Calculated properties

According to PBE+U, CrMoCl₄F₂ in P4/m has an average volume per atom of 22 A^3/atom.
According to r2SCAN+U, LiMn₂O₄ in Pmn2₁ has an average volume per atom of 10 A^3/atom. Experiment gives LiMn2O4 (Fd-3m) a volume of 9.98 Å³/atom (diffraction).
According to r2SCAN+rVV10, Li₂InAlS₄ in Pc has a density of 2.80 g/cc, a decomposition energy (negative if stable) of -1 meV/atom and a cohesive energy (E_coh) of 4.04 eV per atom.
At the DFT-r2SCAN level, KCu₃Co₄O₁₂ in Im3̄ shows a maximum atomic magnetic moment μ_max of 0.30 μB, a volume magnetization μ0M of 0.13 T, a magnitude of the spin polarization at the Fermi level of 100 % and an E(lowest non-FM order) − E(FM) of 36 meV per magnetic atom.
At the DFT-PBE level, CsMn₄As₃ in P4/mmm shows a magnetization M of 0.0 μ_B/atom.
At the DFT-r2SCAN level, ScRh₂Al in P6₃/mmc shows a density of 7.11 g/cc, a decomposition energy (negative if stable) of 292 meV/atom, a cohesive energy (E_coh) of 5.49 eV per atom and a D(EF) of 0.75 per eV per atom.
According to r2SCAN+U, MnFe₂TcO₆ in Pc has a heat of formation of -1.8 eV per atom.
At the DFT-r2SCAN level, Rb₂V₄O₉ in C2/m shows a heat of formation of -2.5 eV per atom.